As measured, AgSO4 (beta, monoclinic CuSO4-related, P21/c) has a highest zone-centre phonon of 1184 cm⁻¹ (powder, Raman spectroscopy). At the r²SCAN level, α-silver(II) sulfate (space group C2/c, no. 15) (remark: without LO-TO splitting) shows a highest-frequency Γ mode without LO–TO splitting of 1139 cm^-1.
At the r²SCAN level, CaSn(PO$_4$)$_2$ (space group C2/c, no. 15) (remark: without LO-TO splitting) shows a highest-frequency Γ mode without LO–TO splitting of 1214 cm^-1.
At the r2SCAN+rVV10 level, Ba$_5$TeSe$_4$ (space group Immm, no. 71) (remark: without LO-TO splitting) shows a highest-frequency Γ mode without LO–TO splitting of 151 cm^-1.
According to r²SCAN, V6Si5 (space group Ibam) (remark: without LO-TO splitting) has a highest-frequency Γ mode without LO–TO splitting of 515 cm^-1.